DFT results

LaFe4Sb12 (Im-3) by HSEsol -> cell parameter a 9.120 Å; vs expt.: a = 9.148 Å (polycrystal, powder X-ray diffraction)
molybdenum tribromide (Pmmn, orthorhombic) by RPBE (remark: it relaxed far from the starting structure) -> cell parameter a 6.222 Å, cell parameter along the b axis 14.122 Å, unit-cell parameter c 8.178 Å; vs expt.: a = 6.077, b = 11.442, c = 6.605 Å (298 K, diffraction, on the paper's own axes)